We ran rev-vdW-DF2 on hexagonal CdSnSeTe [#186] and found that its hole mass (harmonic mean over directions) is 0.292 m_e.
When orthorhombic SrPdS2O [#63] is calculated with PBEsol, the density of states within about 0.2 eV of the Fermi level is 0.482 states/eV per atom.
We ran LDA on Bi4SnS4 [C2/m] (remark: doubtful: it includes the strain energy of another functional's geometry) and found that its energy of formation is -0.3 eV per atom.
When orthorhombic intermetallic MnCo4MgAl2 [#47] is calculated with PET-OMat-S (machine-learned potential), the lowest optical phonon at the zone centre (negative if imaginary) is 108.6 cm⁻¹.
When Cr2Se2ClI [Pmm2] (+2% biaxial strain in the (001) plane) is calculated with evGW@r²SCAN, the calculated band gap is 1.9 eV.
When Ni6AlGaSi4 [P6/mmm] is calculated with r²SCAN, the density of states within about 0.4 eV of the Fermi level is 0.342 states/eV per atom, the shear modulus (Hill average) is 91.02 GPa, the Young's modulus (Hill average) is 232.8 GPa, the elastic constant C11 is 299.1 GPa, the elastic constant C12 is 122.7 GPa and the elastic constant C13 is 92.63 GPa.
We ran HSE06 on Ga2Sn4BiAs [Aem2] (+3.6% biaxial strain in the (001) plane) and found that its calculated band gap is 0.0 eV.
When orthorhombic zirconium titanium molybdenum silicide (ZrTiMo2Si2) [#31] is calculated with PET-MAD-S 1.6 (machine-learned potential), the lowest optical phonon at the zone centre (negative if imaginary) is 129.8 cm⁻¹.
We ran r²SCAN+rVV10 on tetragonal LaW2Si2C [#123] and found that its density of states within about 0.2 eV of the Fermi level is 0.373 states/eV per atom.
We ran HSE06 on monoclinic Cs8SeSTe2 [#10] and found that its calculated band gap is 2.6 eV.
We ran HSEsol on trigonal TiSn2S2Se4 [#156] (at 3 GPa) and found that its calculated band gap is 0.4 eV.
When GaAl3P2Sb2 [Amm2] is calculated with r²SCAN (remark: doubtful), the mean electron mass is 0.18 electron masses.
We ran PET-MAD-S 1.6 (machine-learned potential) on rhombohedral ordered In0.8Ga0.2Sb [#166] and found that its volume is 27 Å³ per atom.
When TaVNi4 [Pmmn] is calculated with r²SCAN, the volume is 12 Å³ per atom.
In the lab, unstrained NbS (P63/mmc) shows a volume of 15.42 Å³/atom (diffraction). We ran r²SCAN+SOC on NiAs-type niobium monosulfide [#194] (under uniaxial strain of -0.75% in the [11-20] direction) and found that its volume is 16 Å³ per atom.
We ran LDA on trigonal VTi2Si3C6 [#156] (under uniaxial strain of +1% in the [11-20] direction) and found that its density of states within about 0.4 eV of the Fermi level is 0.317 states/eV per atom.